DFT results

- NiCoV4O12 (P1): r²SCAN+U (remark: the magnetic order is undecided) maximum on-site magnetic moment 2.57 μ_B, spontaneous magnetization 0.30 T, energy of the lowest non-ferromagnetic order relative to the ferromagnetic state 0.0 meV per magnetic atom
- scandium chromite (R3c): r2SCAN meta-GGA maximum on-site magnetic moment 2.34 μ_B, spontaneous magnetization 0.00 T, energy of the lowest non-ferromagnetic order relative to the ferromagnetic state -11 meV per magnetic atom; vs lab value: ScCrO3 (Pnma): ordered moment = 2.7 μB (for Cr, at 1.5 K, by neutron diffraction, on a powder)
- BaCu3O4 (Cmmm): r²SCAN+U maximum on-site magnetic moment 0.62 μ_B, spontaneous magnetization 0.00 T
- Y4CoGe8 (Cm): r2SCAN meta-GGA maximum on-site magnetic moment 0.71 μ_B, spontaneous magnetization 0.00 T, spin polarization ratio at the Fermi energy (absolute value) 0.00 %, energy of the lowest non-ferromagnetic order relative to the ferromagnetic state -7 meV per magnetic atom
- bismuth ruthenate pyrochlore: r2SCAN meta-GGA maximum on-site magnetic moment 0.97 μ_B, spontaneous magnetization 0.00 T, spin polarization ratio at the Fermi energy (absolute value) 0.00 %, energy of the lowest non-ferromagnetic order relative to the ferromagnetic state -79 meV per magnetic atom
- Sc4BS3 (R-3m): r2SCAN meta-GGA (remark: the magnetic order is undecided) maximum on-site magnetic moment 0.22 μ_B, spontaneous magnetization 0.00 T, spin polarization ratio at the Fermi energy (absolute value) 0.00 %, energy of the lowest non-ferromagnetic order relative to the ferromagnetic state -2 meV per magnetic atom
- V3Zn (Pm-3n): r2SCAN meta-GGA maximum on-site magnetic moment 1.18 μ_B, spontaneous magnetization 0.00 T, spin polarization ratio at the Fermi energy (absolute value) 0.00 %, energy of the lowest non-ferromagnetic order relative to the ferromagnetic state -19 meV per magnetic atom
- Sc2CrC3 (Pbam): r2SCAN meta-GGA maximum on-site magnetic moment 1.04 μ_B, spontaneous magnetization 0.19 T, spin polarization ratio at the Fermi energy (absolute value) 15 %, energy of the lowest non-ferromagnetic order relative to the ferromagnetic state 5 meV per magnetic atom